First-principles data

Compound	Space group	System	Theory	Remark	Result	experimental value
hexagonal Sn$_{3}$P$_{4}$	P6$_{3}$/m, #176	-	PET-OMat-S (machine-learned potential)	-	heat of formation 0.23 eV atom⁻¹	-
tetragonal Cu$_{3}$Sr$_{2}$O$_{4}$Cl$_{2}$	I4/mmm, #139	-	PW91	doubtful	DOS within ~0.4 eV of E$_{F}$ 0.319 states/eV per atom; maximum local spin moment 0.000 Bohr magnetons	ordered moment = 0.4 μB (single crystal, for Cu, 10 K, neutron diffraction)
trigonal NbTa$_{2}$Ti$_{3}$C$_{6}$	P3m1, #156	-	PBEsol	-	heat of formation -0.82 eV atom⁻¹	-
monoclinic Pt$_{3}$TiSi$_{4}$	Pm, #6	biaxial ε$_{∥}$ = +1.5%, (001) plane	PET-MAD-S 1.6 (machine-learned potential)	-	average volume per atom 15.4 A^3/atom	-
rhombohedral CdMgS$_{2}$	R3m, #160	biaxial ε$_{∥}$ = +1%, (0001) plane	PET-OMat-S (machine-learned potential)	-	energy relative to the unstrained structure 1.554 meV/atom; mean biaxial stress (tension positive) 0.969 GPa	-
TaSnTiS$_{6}$	-	ultrathin sheet, strained +2.4% along both in-plane axes	PBEsol	doubtful	workfunction 5.82 eV	-
tetragonal Zr$_{2}$Pb$_{3}$S$_{7}$	I4/mmm, #139	-	r²SCAN	-	theoretical band gap 0.65 eV	-
ZnTe	P63mc	-	HSE06+D3(BJ)-ATM	-	theoretical band gap 2.08 eV	ZnTe (F-43m): band gap = 2.26 eV (bulk)
monoclinic NiPt$_{7}$Ge$_{4}$Si$_{4}$	Pm, #6	biaxial ε$_{∥}$ = +1%, (001) plane	PBE	-	longest Ge bond length in the first coordination shell 3.011 Å; (001) out-of-plane strain -1.048 %	-
monoclinic MoW$_{2}$Si$_{6}$	C2/m, #12	-	PBEsol	-	heat of formation -0.50 eV atom⁻¹	-
tetragonal manganous oxide	P4$_{2}$/mmc, #131	at the lattice parameters of CuO	RPBE+U	-	net magnetic moment μ 2.11 μ_B/atom	-
fluorite-type CoSi2	Fm-3m	+2% uniaxial strain along [111]	GFN1-xTB (tight binding)	-	lowest q = 0 optical phonon frequency ν$_{opt}$ (minus sign if imaginary) 296.7 cm^-1	-
tetragonal tantalum monoarsenide	I4$_{1}$md, #109	-	PET-OMat-S (machine-learned potential)	-	average volume per atom 17.6 A^3/atom	-
GeTi3O8	C2/m	-	r²SCAN	-	theoretical E$_{g}$ (direct) 1.855 eV	-
In2Ga3Al3N8	Pm	-0.5% biaxial strain in the (100) plane	PET-OMAD-S (machine-learned potential)	-	average volume per atom 11.9 A^3/atom	-
monoclinic InScO$_{3}$	Cm, #8	-	r²SCAN+D3(BJ)	doubtful	direction-averaged hole mass m$_{h}$ (harmonic mean) 2.414 mₑ	-
cubic InSc$_{3}$N$_{4}$	P$\bar{4}$3m, #215	under biaxial strain of +1% in the (111) plane, other dimensions fixed	rev-vdW-DF2	-	electron effective mass m* 0.31 mₑ	-
tetragonal Sn$_{5}$MgO$_{6}$	P4mm, #99	-	revPBE+D3	-	electron effective mass m* 0.34 mₑ	-
CuPt-ordered In$_{2}$PAs	-	biaxial ε$_{∥}$ = -1.5%, (0001) plane	PBE	-	theoretical band gap 0.00 eV	-
rhombohedral Al$_{2}$Co$_{5}$Pt	R$\bar{3}$m, #166	-	PBE	-	mass per unit volume 9.286 g cm⁻³; mean nearest-neighbor separation 2.441 Å; unit-cell edge length a 4.091 Å; c-axis length 20.12 Å; mean radius of the first coordination shell around the cobalt site 2.577 Å	-
Co4Ge7Si	C2	+1.5% uniaxial strain along [100]	PBE	-	DOS within ~0.4 eV of E$_{F}$ 0.429 states/eV per atom; energy relative to the unstrained structure 1.685 meV/atom; σ$_{uniaxial}$ (tensile > 0) 2.731 GPa	-
orthorhombic SnBaCs$_{2}$Br$_{5}$Cl	Amm2, #38	-	MACE-MPA-0 (machine-learned potential)	-	lowest q = 0 optical phonon frequency ν$_{opt}$ (minus sign if imaginary) -57.51 cm^-1	-
L12 Pt3Zn	Pm-3m	-	PBEsol	-	unit-cell edge length a 3.875 Å; mass per unit volume 18.56 g cm⁻³; mean nearest-neighbor separation 2.740 Å	a = 3.893 Å (L1_2, below about 800 C)
monoclinic AlGaO$_{3}$	-	-	PBE	-	direction-averaged hole mass m$_{h}$ (harmonic mean) 4.308 mₑ	-
monoclinic BiLiCl$_{4}$	C2/m, #12	-	PET-MAD-S 1.6+D3(BJ) (machine-learned potential)	without LO-TO splitting	top zone-centre optical mode 269 cm^-1	-
tetragonal Ga$_{3}$PSb$_{2}$	I$\bar{4}$m2, #119	at the lattice parameters of In$_{3}$PSb$_{2}$	r²SCAN	-	lowest q = 0 optical phonon frequency ν$_{opt}$ (minus sign if imaginary) 60.90 cm^-1	-
Sr3Mn2O5Br2	I4/mmm	-	PBEsol	-	heat of formation -2.34 eV atom⁻¹	-
TiWRu2	P4/mmm	-3% biaxial strain in the (001) plane	PBEsol	-	unit-cell edge length a 2.868 Å; c-axis length 6.801 Å; mass per unit volume 12.87 g cm⁻³; mean nearest-neighbor separation 2.611 Å; shortest W–neighbor distance in the first coordination shell 2.722 Å; longest W bond length in the first coordination shell 3.400 Å	-
In4SnSiO10	Amm2	-	PBEsol	-	mass per unit volume 6.020 g cm⁻³; mean nearest-neighbor separation 1.971 Å; unit-cell edge length a 10.13 Å; unit cell dimension b 3.970 Å; c-axis length 10.50 Å; mean radius of the first coordination shell around the indium site 2.151 Å	-
SiC	P63/mmc	-	PET-OMat-S (machine-learned potential)	-	ΔE (vs. Cm phase) 518.4 meV/atom	-
Ga2AlAs3	P-4m2	+4.5% biaxial strain in the (110) plane, other dimensions held	GFN1-xTB (tight binding)	-	energy relative to the unstrained structure 32.81 meV/atom; mean biaxial stress (tension positive) 4.610 GPa	-
rhombohedral Cu$_{7}$AgO$_{4}$	R$\bar{3}$m, #166	uniaxially strained by -4.5% along [1$\bar{1}$00], zero transverse strain	PBE	-	σ$_{uniaxial}$ (tensile > 0) -5.687 GPa	-